Calculations on beta-FeSe (P4/nmm) with r²SCAN yield a longitudinal speed of sound of 2.74 km/s, a transverse speed of sound of 1.66 km/s and a Debye temperature of 171 K. In the lab, it shows a Debye temperature of 210 K (calorimetric, specific heat).